Relaxed structures from a DFT study of ZnSe (F-43m) with Cu on 3.12% of the Zn sites (6.9×10²⁰ cm⁻³); periodic array of neutral dopants, at the undoped r2SCAN lattice

They can include metastable forms, forms that only their symmetry keeps from distorting, and reference structures, such as a clean host or a free molecule. Many lattices were held, and may come from another functional.

A doped cell (1 Cu, 32 Se and 31 Zn atoms, net moment 0.8 μB), relaxed in r2SCAN on the undoped crystal's lattice:
64
Lattice="11.333 0 0 0 11.333 0 0 0 11.333" pbc="T T T"
Zn 5.667 -0.001 -0.001
Zn 2.821 2.819 0.01
Zn 0 5.666 -0.001
Zn 8.514 8.512 0.01
Se 1.397 1.395 1.393
Se 7.087 1.415 1.415
Se 4.25 4.249 1.415
Se 9.917 4.245 1.415
Se 1.417 7.087 1.414
Se 7.085 7.083 1.415
Se 4.247 9.916 1.415
Se 9.939 9.939 1.39
Zn 2.82 0.01 2.817
Zn 0.012 2.818 2.817
Zn 5.668 2.831 2.831
Zn 2.832 5.667 2.83
Zn 8.502 5.665 2.83
Zn 5.666 8.501 2.83
Zn 11.321 8.515 2.815
Zn 8.515 11.32 2.817
Se 4.248 1.416 4.247
Se 9.917 1.415 4.244
Se 1.416 4.248 4.247
Se 7.084 4.249 4.249
Se 4.249 7.083 4.249
Se 9.917 7.085 4.246
Se 1.416 9.916 4.244
Se 7.085 9.917 4.247
Zn 0 0 5.664
Zn 5.666 -0.001 5.665
Zn 2.832 2.831 5.666
Zn 8.503 2.83 5.665
Zn 0 5.667 5.665
Zn 5.667 5.666 5.666
Zn 2.831 8.502 5.665
Zn 8.502 8.501 5.666
Se 1.416 1.415 7.084
Se 7.084 1.416 7.083
Se 4.25 4.249 7.083
Se 9.917 4.249 7.083
Se 1.416 7.085 7.084
Se 7.084 7.083 7.083
Se 4.249 9.916 7.084
Se 9.917 9.917 7.084
Zn 8.512 0.009 8.51
Zn 5.666 2.831 8.501
Zn 11.323 2.819 8.511
Zn 2.831 5.665 8.501
Zn 8.502 5.667 8.501
Zn 0.011 8.515 8.513
Zn 5.667 8.501 8.501
Zn 2.82 11.322 8.512
Se 4.247 1.416 9.916
Se 9.936 1.396 9.932
Se 1.416 4.246 9.916
Se 7.085 4.248 9.916
Se 4.248 7.085 9.916
Se 9.918 7.086 9.916
Se 1.393 9.942 9.937
Se 7.087 9.916 9.916
Cu 11.33 0.009 11.331
Zn 8.514 2.818 11.32
Zn 5.667 5.666 11.332
Zn 2.818 8.516 11.319
